orthorhombic Fe2PtNi [Pmm2, orthorhombic] by r2SCAN => theoretical VBM–CBM gap 0.0 eV
orthorhombic NaLiC2 [Imm2, orthorhombic] by PBE => theoretical VBM–CBM gap 3.5 eV
MgZnO2 [P3m1] by PBE+U => theoretical VBM–CBM gap 2.0 eV; vs experiment: MgZnO2 (alloy, P63mc): band gap 4.5 eV (film)
FeB-type MnB by r2SCAN => theoretical VBM–CBM gap 0.0 eV; vs experiment: band gap 0 eV (a metal, no gap)
natrite (Na2CO3) by PBE0@PBE => theoretical VBM–CBM gap 6.5 eV
rhombohedral Cd5STe4 [R3m, rhombohedral] by PBEsol0 => theoretical VBM–CBM gap 1.7 eV
Ba2ZnSb2 [Ibam], on the lattice of Ba2ZnBi2 by HSE06@PBE => theoretical VBM–CBM gap 0.8 eV
antiperovskite Na3OCl, under biaxial strain of -1% in the (001) plane by r2SCAN => theoretical VBM–CBM gap 2.8 eV
tetragonal BaCuRuAs2 [I-4m2, tetragonal], +3% [001] uniaxial strain, lateral dimensions fixed by r2SCAN => theoretical VBM–CBM gap 0.0 eV
monoclinic AlIn3N4 [Cm, monoclinic], under biaxial strain of -1.5% in the (010) plane by HSE06 => theoretical VBM–CBM gap 1.6 eV
rhombohedral CdGeO3 [R-3c, rhombohedral] by HSE06@PBE => theoretical VBM–CBM gap 2.7 eV
BPO4 [P3121], at 15 GPa by r2SCAN => theoretical VBM–CBM gap 8.7 eV
monoclinic Pb2STe [Pm, monoclinic] by PBEsol => theoretical VBM–CBM gap 0.4 eV
zincblende SnGe, +2.25% shear deformation between [110] and [001] by PBE+SOC => theoretical VBM–CBM gap 0.0 eV
orthorhombic GeSi2O6 [C222, orthorhombic], 3 GPa by PBEsol => theoretical VBM–CBM gap 4.7 eV
orthorhombic GeSiO4 [Cmmm, orthorhombic] by r2SCAN => theoretical VBM–CBM gap 3.4 eV
monoclinic CsRbBr8 [Pc, monoclinic], with the lattice vectors of CsRbI8 by HSE06 => theoretical VBM–CBM gap 3.2 eV
monoclinic W3MoS4Se4 [Cm, monoclinic], under biaxial strain of +0.8% in the (100) plane by GFN1-xTB (tight binding) => theoretical VBM–CBM gap 1.3 eV
orthorhombic FeB2 [Pnma, orthorhombic], under biaxial strain of -2% in the (010) plane by LDA => theoretical VBM–CBM gap 0.4 eV
trigonal HgSiNP [P3m1, trigonal], uniaxially strained by +1.5% along [11-20] by rSCAN => theoretical VBM–CBM gap 0.3 eV
cotunnite (PbCl2) [Pnma, orthorhombic], under biaxial strain of +0.75% in the (010) plane by PBE0@PBE => theoretical VBM–CBM gap 5.5 eV; vs experiment: PbCl2 (Pnma): band gap 4.86 eV (probably a direct gap, at an unstated temperature, from optical spectra, on microcrystals embedded in NaCl)
orthorhombic SbSeI [Pnma, orthorhombic], under biaxial strain of +2.4% in the (100) plane by HSE06@PBE => theoretical VBM–CBM gap 1.9 eV; vs experiment: unstrained SbSeI (Pnma): band gap 1.66 eV (indirect)
tetragonal Pt2Si, under biaxial strain of -0.5% in the (001) plane by PBEsol => theoretical VBM–CBM gap 0.0 eV
monoclinic In3GaN4 [Pm, monoclinic], under biaxial strain of +2% in the (001) plane by r2SCAN => theoretical VBM–CBM gap 0.2 eV
W2S3Se, ultrathin sheet by PBE => theoretical VBM–CBM gap 1.8 eV
trigonal Sc2InN3 [P-3m1, trigonal], uniaxially strained by +2% along [0001] by HSE06 => theoretical VBM–CBM gap 2.0 eV
monoclinic La2LuAlO6 [C2/m, monoclinic], uniaxially strained by +1.6% along [001] by HSE06@PBE => theoretical VBM–CBM gap 5.8 eV
MgZnHf2O6 [R3], -1.6% biaxial strain in the (0001) plane by PW91 => theoretical VBM–CBM gap 4.8 eV
Ba2LaNbO6 [C2/m], -3.6% biaxial strain in the (001) plane by HSE06@PBE => theoretical VBM–CBM gap 4.8 eV
rhombohedral Mn3SnN [R-3m, rhombohedral], under biaxial strain of +2.4% in the (0001) plane by LDA => theoretical VBM–CBM gap 0.0 eV
BaSrTi2O6 [P4/mmm], -0.75% uniaxial strain along [001] by GLLB-SC => theoretical VBM–CBM gap 3.8 eV; vs experiment: Ba0.5Sr0.5TiO3 (alloy, Pm-3m): optical gap 3.96 eV (film)
AlP [P-6m2], at 2 GPa by LDA (VWN) => theoretical VBM–CBM gap 0.0 eV; vs experiment: AlP (zincblende, F-43m) at ambient pressure: band gap 2.45 eV (298 K, indirect)